Calculated properties

r²SCAN+rVV10 predicts that 3R-molybdenum sulfide selenide (at a temperature of 600 K) has a κ_lat (a axis) of 34 W/m·K, a b-direction phonon thermal conductivity k_ph of 34 W/m·K and a lattice thermal conductivity along [001] of 1.6 W/m·K.
r²SCAN gives CuAuSe2S2 (P21/m) (at 600 K) a κ_lat (a axis) of 1.2 W/m·K, a b-direction phonon thermal conductivity k_ph of 2.7 W/m·K and a lattice thermal conductivity along [001] of 3.1 W/m·K.
r²SCAN+rVV10 gives InTe2Se (P21/m) (at 300 K) (remark: metallic, and in good metals electrons carry most of the heat; the lattice part leaves out scattering by electrons, so may be too high) a lattice thermal conductivity of 1.6 W/m·K, a phonon thermal conductivity of the isotopically pure crystal of 1.6 W/m·K, a phonon thermal conductivity for a grain size of 100 nm of 1.4 W/m·K, a lattice thermal diffusivity of 1.2 mm²/s, a C_V per unit volume of 1.36 MJ/(m³ K) and a heat-capacity-weighted anharmonic phonon linewidth as a percentage of frequency of 2.9.
r²SCAN gives ScSbO₄ (P2₁/c) (at a temperature of 300 K) a κ_lat (a axis) of 20 W/m·K, a b-direction phonon thermal conductivity k_ph of 20 W/m·K and a lattice thermal conductivity along [001] of 24 W/m·K.
r²SCAN predicts that CuFe₂Rh₃S₈ (R3m) (at a temperature of 300 K) has a lattice thermal conductivity of 9.7 W/m·K, a phonon thermal conductivity of the isotopically pure crystal of 9.7 W/m·K, a phonon thermal conductivity for a grain size of 100 nm of 4.3 W/m·K, a lattice thermal diffusivity of 4.5 mm²/s, a C_V per unit volume of 2.15 MJ/(m³ K) and a heat-capacity-weighted anharmonic phonon linewidth as a percentage of frequency of 0.96.
r²SCAN+U predicts that Ca₂CrNbO₆ (P2₁/c) (at a temperature of 600 K) has a κ_lat (a axis) of 3.8 W/m·K, a b-direction phonon thermal conductivity k_ph of 3.5 W/m·K and a lattice thermal conductivity along [001] of 3.9 W/m·K.
r²SCAN predicts that TmWO₄Cl (P1̄) (at a temperature of 300 K) has a κ_lat (a axis) of 2.4 W/m·K, a b-direction phonon thermal conductivity k_ph of 2.7 W/m·K and a lattice thermal conductivity along [001] of 2.5 W/m·K.
r²SCAN predicts that Ta₆S (P1̄) (at a temperature of 300 K) (remark: metallic, and in good metals electrons carry most of the heat; the lattice part leaves out scattering by electrons, so may be too high) has a lattice thermal conductivity of 7.0 W/m·K, a phonon thermal conductivity of the isotopically pure crystal of 7.0 W/m·K, a phonon thermal conductivity for a grain size of 100 nm of 4.1 W/m·K, a lattice thermal diffusivity of 3.1 mm²/s, a C_V per unit volume of 2.23 MJ/(m³ K) and a heat-capacity-weighted anharmonic phonon linewidth as a percentage of frequency of 0.71.
r²SCAN gives La₃BiO₃ (C2/m) (at a temperature of 300 K) a κ_lat (a axis) of 1.9 W/m·K, a b-direction phonon thermal conductivity k_ph of 3.3 W/m·K and a lattice thermal conductivity along [001] of 1.6 W/m·K.
r²SCAN predicts that Bi2CuO4 (I4cm) (at 600 K) has a κ_lat (a axis) of 2.7 W/m·K, a b-direction phonon thermal conductivity k_ph of 2.7 W/m·K and a lattice thermal conductivity along [001] of 3.2 W/m·K.
r²SCAN+U gives Li₂NiO₃ (C2/m) (at a temperature of 600 K) a lattice thermal conductivity of 5.7 W/m·K, a phonon thermal conductivity of the isotopically pure crystal of 5.7 W/m·K, a phonon thermal conductivity for a grain size of 100 nm of 4.9 W/m·K, a lattice thermal diffusivity of 1.2 mm²/s, a C_V per unit volume of 4.78 MJ/(m³ K) and a heat-capacity-weighted anharmonic phonon linewidth as a percentage of frequency of 5.9.
r²SCAN gives Y2Cu2O5 (Pnma) (at 600 K) a κ_lat (a axis) of 3.3 W/m·K, a b-direction phonon thermal conductivity k_ph of 3.5 W/m·K and a lattice thermal conductivity along [001] of 3.3 W/m·K.
r²SCAN+rVV10 gives In₇Te₁₀ (R32) (at a temperature of 600 K) a κ_lat (a axis) of 0.27 W/m·K, a b-direction phonon thermal conductivity k_ph of 0.27 W/m·K and a lattice thermal conductivity along [001] of 0.38 W/m·K.
r²SCAN predicts that LaRh₂O₆ (P3̄1m) (at a temperature of 600 K) has a κ_lat (a axis) of 3.4 W/m·K, a b-direction phonon thermal conductivity k_ph of 3.4 W/m·K and a lattice thermal conductivity along [001] of 2.2 W/m·K.
r²SCAN gives MgGeP₂ (magnesium germanium phosphide) (P4̄m2) (at a temperature of 300 K) a lattice thermal conductivity of 31 W/m·K, a phonon thermal conductivity of the isotopically pure crystal of 33 W/m·K, a phonon thermal conductivity for a grain size of 100 nm of 14 W/m·K, a lattice thermal diffusivity of 19 mm²/s, a C_V per unit volume of 1.64 MJ/(m³ K) and a heat-capacity-weighted anharmonic phonon linewidth as a percentage of frequency of 0.67.
r²SCAN predicts that In₂O₃ (indium oxide) (Pbca) (at a temperature of 300 K) has a lattice thermal conductivity of 9.6 W/m·K, a phonon thermal conductivity of the isotopically pure crystal of 9.7 W/m·K, a phonon thermal conductivity for a grain size of 100 nm of 5.3 W/m·K, a lattice thermal diffusivity of 3.6 mm²/s, a C_V per unit volume of 2.64 MJ/(m³ K) and a heat-capacity-weighted anharmonic phonon linewidth as a percentage of frequency of 1.9. As measured, In2O3 (Ia-3) has a thermal conductivity of 13.1 W/(m K) (300 K).
r²SCAN+U gives Ba₂La₂Mn₄O₁₁ (Cmmm) (at a temperature of 600 K) a κ_lat (a axis) of 2.1 W/m·K, a b-direction phonon thermal conductivity k_ph of 2.0 W/m·K and a lattice thermal conductivity along [001] of 2.8 W/m·K.
r²SCAN gives α-cadmium chromate (at a temperature of 600 K) a lattice thermal conductivity of 1.8 W/m·K, a phonon thermal conductivity of the isotopically pure crystal of 1.8 W/m·K, a phonon thermal conductivity for a grain size of 100 nm of 1.6 W/m·K, a lattice thermal diffusivity of 0.71 mm²/s, a C_V per unit volume of 2.61 MJ/(m³ K) and a heat-capacity-weighted anharmonic phonon linewidth as a percentage of frequency of 7.5.
r²SCAN+U+rVV10 gives MoBr₃ (molybdenum tribromide) (P6₃/mcm) (at a temperature of 600 K) a κ_lat (a axis) of 0.33 W/m·K, a b-direction phonon thermal conductivity k_ph of 0.33 W/m·K and a lattice thermal conductivity along [001] of 5.0 W/m·K.
r²SCAN predicts that Ba₂VS₃F₂ (Pnma) (at a temperature of 600 K) has a lattice thermal conductivity of 1.2 W/m·K, a phonon thermal conductivity of the isotopically pure crystal of 1.2 W/m·K, a phonon thermal conductivity for a grain size of 100 nm of 0.98 W/m·K, a lattice thermal diffusivity of 0.69 mm²/s, a C_V per unit volume of 1.75 MJ/(m³ K) and a heat-capacity-weighted anharmonic phonon linewidth as a percentage of frequency of 5.2.
r²SCAN+rVV10 gives HgInAsSe (R3m) (at a temperature of 300 K) a κ_lat (a axis) of 1.8 W/m·K, a b-direction phonon thermal conductivity k_ph of 1.8 W/m·K and a lattice thermal conductivity along [001] of 1.0 W/m·K.
r²SCAN gives PrTaO₄ (praseodymium orthotantalate) (P2₁/c) (at a temperature of 300 K) a κ_lat (a axis) of 1.8 W/m·K, a b-direction phonon thermal conductivity k_ph of 2.9 W/m·K and a lattice thermal conductivity along [001] of 4.2 W/m·K.
r²SCAN gives La(CN2)Cl (P21/m) (at 300 K) a lattice thermal conductivity of 3.7 W/m·K, a phonon thermal conductivity of the isotopically pure crystal of 3.7 W/m·K, a phonon thermal conductivity for a grain size of 100 nm of 2.8 W/m·K, a lattice thermal diffusivity of 1.9 mm²/s, a C_V per unit volume of 1.91 MJ/(m³ K) and a heat-capacity-weighted anharmonic phonon linewidth as a percentage of frequency of 2.0.
r²SCAN+U gives CaNi(CO3)2 (R-3) (at 300 K) a lattice thermal conductivity of 6.9 W/m·K, a phonon thermal conductivity of the isotopically pure crystal of 6.9 W/m·K, a phonon thermal conductivity for a grain size of 100 nm of 5.0 W/m·K, a lattice thermal diffusivity of 2.8 mm²/s, a C_V per unit volume of 2.45 MJ/(m³ K) and a heat-capacity-weighted anharmonic phonon linewidth as a percentage of frequency of 1.7.